{"formula": "BaAg2Br8", "sg": "I422", "case": "uniaxial strain ε = -1% along [110]", "xc": "PET-MAD-S 1.6 (machine-learned potential)", "remark": "doubtful: it relaxed to a cell whose proportions differ from the given one's by over 8%", "min. optical phonon freq. at Γ (imag. as negative) [cm-1]": 20.67}
{"formula": "Mg4IrAgGe2", "sg": "P-6m2", "xc": "PBEsol", "min. optical phonon freq. at Γ (imag. as negative) [cm-1]": 18.96}
{"formula": "KMgCuS2", "sg": "P2/c", "case": "pressurized to 1.5 GPa", "xc": "HSE06", "min. optical phonon freq. at Γ (imag. as negative) [cm-1]": 49.56}
{"formula": "SrZn5", "sg": "P6/mmm", "xc": "HISS", "min. optical phonon freq. at Γ (imag. as negative) [cm-1]": 93.58}
{"formula": "Ru2CuPtO8", "sg": "Immm", "case": "-0.5% biaxial strain in the (100) plane", "xc": "r2SCAN", "min. optical phonon freq. at Γ (imag. as negative) [cm-1]": 55.21}
{"formula": "AgCuAl2", "sg": "Cmme", "xc": "PBEsol", "min. optical phonon freq. at Γ (imag. as negative) [cm-1]": 71.37, "total EPC strength λ": 0.351, "300 K electron mean free path [nm]": 11.70}
{"formula": "GeBiF5", "sg": "C2/c", "xc": "r2SCAN", "min. optical phonon freq. at Γ (imag. as negative) [cm-1]": -156.0, "relative permittivity εr (electronic contribution, averaged over directions)": 2.853, "long-wavelength refractive index n∞ averaged over polarisation directions": 1.689}
{"formula": "thortveitite (scandium disilicate)", "sg": "C2/m", "xc": "PBEsol", "min. optical phonon freq. at Γ (imag. as negative) [cm-1]": 140.3, "direction-averaged lattice contribution to the thermal conductivity at room temperature [W/(m K)]": 9.037, "mean κ_lat of the monoisotopic crystal at room temperature [W/(m K)]": 9.049, "measured": "thermal conductivity = 9.3 W/(m K) (polycrystal, 295 K, steady-state thermoreflectance)"}